Q: What does DFT-LDA give for trigonal Te (P3121) (+1.5% uniaxial strain along [11-20]) (remark: without LO-TO splitting)?
A: The highest Γ-point phonon frequency is 125 cm-1.
Measurements on unstrained Te (P3221) find a highest zone-centre phonon of 142 cm⁻¹ (Raman).

Task: estimate the r2SCAN meta-GGA result for ordered Zr0.25Hf0.75Si (No. 6).
Answer: density of states within about 0.4 eV of the Fermi energy 0.255 states/eV per atom and ΔE relative to the Cmc21 ordered structure (40% unlike pairs) 0.092 meV/atom

Q: What does DFT (PBE) give for TiAgAl2 (R3m) (on the lattice of TiCuAl2)?
A: The density of states within about 0.2 eV of the Fermi energy is 0.632 states/eV per atom, the mean Fermi speed is 3.031 10⁵ m/s, the orientationally averaged unscreened plasma frequency is 3.854 eV, the in-plane Drude plasma frequency is 4.399 eV, the bulk resistivity × MFP, directional mean is 15.82 10⁻¹⁶ Ω m² and the in-plane ρλ product is 12.94 10⁻¹⁶ Ω m².

Q: What does RPBE+D3 give for ordered CuTe0.5Se0.5 (No. 187)?
A: The mean atomic volume is 19 Å^3/atom.

Q: What does r2SCAN meta-GGA give for C1 N2 Ta6 (No. 149)?
A: The density of states within about 0.2 eV of the Fermi energy is 0.277 states/eV per atom.

Task: estimate the r2SCAN meta-GGA result for Hf3Zr2N5 (R-3m).
Answer: density of states within about 0.2 eV of the Fermi energy 0.321 states/eV per atom

Q: What does DFT-LDA give for MnP-type NiSi (ε_[001] = -1.2%, uniaxial)?
A: The density of states within about 0.2 eV of the Fermi energy is 0.235 states/eV per atom, the E_strain is 0.763 meV/atom and the axial stress under uniaxial loading (tensile positive) is -1.757 GPa.

Q: What does r2SCAN meta-GGA give for Hg1 Mg2 S1 Te3 Zn1 (No. 25) (-0.5% biaxial strain parallel to (001))?
A: The average electron effective mass is 0.15 m_e.

Q: What does PET-OMAD-S+D3(BJ) (machine-learned potential) give for PbCdI4 (P3m1)?
A: The softest optical mode frequency at q = 0 (negative if unstable) is 20.26 cm-1.

Task: estimate the DFT (PBEsol) result for In1 Se1 (No. 140).
Answer: mean atomic volume 26 Å^3/atom

Q: What does DFT (PBE) give for LiPdAl2 (Fm-3m)?
A: The formation energy from the elements is -0.6 eV per atom.

Q: What does optB86b-vdW give for C1 Hf2 N1 (No. 6)?
A: The computed VBM–CBM gap is 0.0 eV.

Task: estimate the SevenNet-0 (machine-learned potential) result for Br3 Cl3 Cs2 Ge2 (No. 8) (under biaxial strain of +2.4% in the (001) plane, other dimensions fixed).
Answer: E_strain 2.195 meV/atom and mean in-plane stress (negative in compression) 0.376 GPa

Q: What does RPBE+D3 give for Sb (No. 191)?
A: The mean atomic volume is 29 Å^3/atom.
Experiment gives Sb (R-3m) a volume of 30.21 Å³/atom (299 K, diffraction).

Task: estimate the PW91 result for SnSi2O6 (C222).
Answer: average electron effective mass 1.45 m_e

Q: What does r2SCAN meta-GGA give for Ta2W3CN4 (P-6m2) (-2% biaxial strain in the (11-20) plane) (remark: doubtful)?
A: The E_strain is 21.74 meV/atom.